When tetragonal intermetallic CoAgZn2 in P4/mmm ((001) biaxial strain, ε = +0.5%) is calculated with DFT-PBEsol, the mean carrier speed at the Fermi energy is 4.938 10⁵ m/s.
We ran revPBE on double perovskite dicesium sodium yttrium hexachloride (under an applied pressure of 1 GPa) and found that its calculated band gap Eg is 5.17 eV.
When rhombohedral Nb3N2 (niobium nitride) in R-3m ((0001) biaxial strain, ε = +1%) is calculated with PET-MAD-S 1.6 (machine-learned potential), the volume is 12.7 Å³/atom.
We ran rigid-ion Morse (force field) on delafossite copper aluminum dioxide in R-3m ((0001) biaxial strain, ε = +0.8%) and found that its volume is 10.0 Å³/atom. In experiments on unstrained CuAlO2 (R-3m), the volume is 10.04 Å³/atom (diffraction).
We ran DFT-PBEsol on ZrTiGeSi3 in C2 (-2% biaxial strain in the (001) plane) and found that its D(E) averaged from about 0.2 eV below to about 0.2 eV above EF is 0.342 states/eV per atom.
We ran DFT-PBEsol on monoclinic intermetallic Ni3Sn4 in C2/m ((001) biaxial strain, ε = -0.5%) and found that its calculated band gap Eg is 0.00 eV. In the lab, unstrained Ni3Sn4 (C2/m) shows a band gap of 0 eV (metallic, no gap).
We ran DFT-PBEsol on alpha-trisilicon tetranitride in P31c (uniaxially strained by +1% along [1-100]) and found that its volume is 10.6 Å³/atom. Experiment gives unstrained Si3N4 (P31c) a volume of 10.49 Å³/atom (diffraction).
We ran PET-MAD-S 1.6 (machine-learned potential) on Al3NP2 in P3m1 (on the lattice of Ga3NP2) and found that its elastic stiffness constant C44 is 52.45 GPa, its isotropic Poisson ratio (VRH) is 0.262, its speed of sound (longitudinal, polycrystalline) is 8.027 km s⁻¹, its isotropic aggregate VS is 4.556 km s⁻¹ and its Debye temperature ΘD from the average sound velocity is 584.8 K.
We ran DFT-PBE on wurtzite cadmium(II) selenide ((0001) biaxial strain, ε = -2.4%) and found that its strain perpendicular to the (0001) plane is 2.043 %.
When rocksalt silver monochloride in Fm-3m ((111) biaxial strain, ε = +0.8%) is calculated with PBE+D3(BJ), the volume is 21.2 Å³/atom. In the lab, unstrained AgCl (Fm-3m) shows a volume of 21.33 Å³/atom (diffraction).
We ran Tersoff (force field) on trigonal Ge3Si in P3m1 (uniaxially strained by +3.6% along [11-20], zero transverse strain) and found that its energy relative to the unstrained structure is 13.76 meV/atom and its uniaxial stress σ (positive in tension) is 5.444 GPa.
When La2RuCoO6 in Fm-3m is calculated with SevenNet-0 (machine-learned potential) (remark: without LO-TO splitting), the highest optical phonon frequency at Γ is 627 cm^-1.
We ran PET-MAD-S 1.6+D3(BJ) (machine-learned potential) on orthorhombic zirconium titanate (ZrTiO4) in Cmmm (uniaxially strained by +1.5% along [001]) (remark: without LO-TO splitting) and found that its highest optical phonon frequency at Γ is 800 cm^-1. When unstrained ZrTiO4 (zirconium titanate, Zr/Ti disordered, Pbcn) is measured, the highest zone-centre phonon is 790 cm⁻¹ (powder, Raman spectroscopy).
We ran DFT-PBE on Cu2BiSbS4 in P21/m (+1.2% uniaxial strain along [010]) and found that its energy relative to the unstrained structure is 0.575 meV/atom and its uniaxial stress σ (positive in tension) is 0.796 GPa.
When B11 ZrAg in P4/nmm is calculated with DFT-PBE, the length of lattice vector a is 3.494 Å, the c is 6.649 Å, the theoretical density is 8.144 g/cm^3 and the mean nearest-neighbor separation is 2.927 Å. Measurements on it find a = 3.468, c = 6.603 Å (diffraction).
When monoclinic rhodium monosilicide (RhSi) in P2_1/c ((001) biaxial strain, ε = -1.5%) is calculated with DFT-PBE, the volume is 13.3 Å³/atom. Experiment gives unstrained RhSi (P21/c) a volume of 13.04 Å³/atom (diffraction).